DFT results

Experimentally, Fe2O3 (R-3c) has a volume of 10.09 Å³/atom (diffraction). PBEsol gives Rh2O3(II)-type Fe2O3 (Pbcn) (remark: doubtful) an atomic volume of 8.2 Å3/atom.

PET-OMat-S (machine-learned potential) predicts that Sr2FeIr4Ge3 (P-4m2) has an atomic volume of 18.9 Å3/atom.

r2SCAN gives rhombohedral ordered CaNiSi0.75Ge0.25 (R3, rhombohedral) an atomic volume of 19.2 Å3/atom.

rev-vdW-DF2 gives monoclinic Sn2HfSe5S (Cm, monoclinic) an atomic volume of 25.6 Å3/atom.

r2SCAN gives tetragonal Ca2TlGaN2 (P4mm, tetragonal) an atomic volume of 17.5 Å3/atom.

Experimentally, unstrained Mo4GaTe4Se4 (F-43m) has a volume of 23.03 Å³/atom (diffraction). PET-OMat-S (machine-learned potential) gives cubic Mo4GaTe4Se4 (F-43m, cubic) (ε_biax = +1.5% in the (001) plane) an atomic volume of 24.2 Å3/atom.

HSE06 predicts that orthorhombic BaPbNCl (Pmm2, orthorhombic) (at p = 1.5 GPa) has an atomic volume of 26.3 Å3/atom.

PET-OMAD-S (machine-learned potential) gives trigonal ordered Sr0.25Ca0.75Cu (P3m1, trigonal) an atomic volume of 26.8 Å3/atom.

PBEsol gives triclinic ordered In0.5Al0.25Ga0.25P0.5As0.5 (P1, triclinic) an atomic volume of 24.0 Å3/atom.

In the lab, Co (Fm-3m) shows a volume of 11.13 Å³/atom (diffraction). PBEsol predicts that rhombohedral Co (R-3m, rhombohedral) has an atomic volume of 10.3 Å3/atom.

In experiments on C9H3Cl2NO2S (C2/c), the volume is 13.11 Å³/atom (120 K, diffraction). r2SCAN+D4 gives monoclinic C9H3Cl2NO2S (C2/c, monoclinic) an atomic volume of 13.0 Å3/atom.

PET-MAD-S 1.6 (machine-learned potential) predicts that trigonal ordered K0.5Na0.5CuTe0.5Se0.5 (P-3m1, trigonal) has an atomic volume of 24.1 Å3/atom.